First-principles data

crystal	space group	system	functional	result	lab value
Ca₃BN₃	P4/mmm, #123	-	DFT-PBEsol	D_calc 2.876 g/cc; mean NN distance 1.893 Å; cell parameter a 3.521 Å; c-axis lattice parameter 8.061 Å; average distance from the Ca site to its first coordination shell 2.501 Å	a = 3.549, c = 8.214 Å (diffraction)
Zn₂SrGe₂	I4/mmm, #139	under 1 GPa pressure	DFT-r2SCAN	relative volume change -1.475 %	-
GeSi₃O₈	C2/m, #12	+1% biaxial strain parallel to (001)	SCAN	conduction-band effective mass 0.44 m0	-
BiMgK	P4/nmm, #129	[100], [001] shear strain component = +1.5%	DFT-PBE	mean NN distance 3.236 Å; shortest Bi nearest-neighbour distance 3.015 Å; longest Bi–X distance (X = first-shell neighbor) 3.025 Å	-
Ge2Si	C2/m	-	SCAN	mean atomic volume 21.8 Å³/atom	-
AuCuSn2	R-3	-	PET-MAD-S 1.6 (machine-learned potential)	formation energy -0.05 eV/atom	-
Al₂Cu₃Ag₃	Pmm2, #25	-	RPBE	DOS near EF (about ±0.2 eV) 0.315 states/eV per atom	-
RhCo	P-6m2, #187	-	MACE-MPA-0 (machine-learned potential)	bulk modulus K 226 GPa	-